With SCAN, we obtain for Ti4MoAl3 (I4/mmm) (remark: doubtful: it includes the strain energy of another functional's geometry) a formation enthalpy of -0.39 eV/atom.

With MACE-MPA-0 (machine-learned potential), we obtain for Sc3PtIn2 (P4/mmm) a lowest optical phonon frequency at Γ (imaginary shown as negative) of 59.71 cm⁻¹.

With DFT-HSE06, we obtain for Zr2S (P63/mmc) a mean density of states in a window of roughly ±0.2 eV centred on EF of 0.314 states/eV per atom.

With SevenNet-0 (machine-learned potential), we obtain for Y6Co4NiPd (I4/mmm) a cell volume per atom of 19.4 Å^3/atom.

Calculations on BN (P-6m2) (+1.5% uniaxial strain along [0001], other dimensions held) with DFT (LDA) yield a computed direct band gap of 4.341 eV. In the lab, BN (hexagonal (layered), P63/mmc) shows a smallest direct gap of 6.42 eV (film, 300 K, photocurrent excitation spectroscopy).

Calculations on AlNbO4 (F-43m) with DFT-r2SCAN yield an electron band mass of 2.39 m_0.

With DFT (LDA), we obtain for infinite-layer SrCuO2 (P4/mmm) (+1.6% biaxial strain in the (001) plane, other dimensions held) (remark: without LO-TO splitting) a highest optical phonon frequency at Γ of 486 cm⁻¹. When unstrained SrCuO2 (Cmcm) is measured, the highest zone-centre phonon is 580 cm⁻¹ (single crystal, polarized far-infrared reflectivity fit).

With DFT-r2SCAN, we obtain for Rh2CoAl3 (P-3m1) a density ρ of 7.577 g/cm3, a mean nearest-neighbor separation of 2.509 Å, an a of 4.144 Å, a unit-cell parameter c of 5.093 Å and an average distance from the Rh site to its 8 nearest neighbors of 2.546 Å.

With DFT-PBEsol, we obtain for Mg2Cd3Se5 (R3m) a lowest optical phonon frequency at Γ (imaginary shown as negative) of 24.32 cm⁻¹.

Calculations on BeGa2SiN4 (I-42m) with SevenNet-0 (machine-learned potential) yield a formation enthalpy of -0.86 eV/atom.

Calculations on YSc3InN5 (Imm2) with MGGAC yield a computed band-gap energy of 1.23 eV.

Calculations on MgZnSeTe (R3m) (-0.8% equibiaxial strain in (0001)) with DFT-HSE06 yield a computed band-gap energy of 2.48 eV.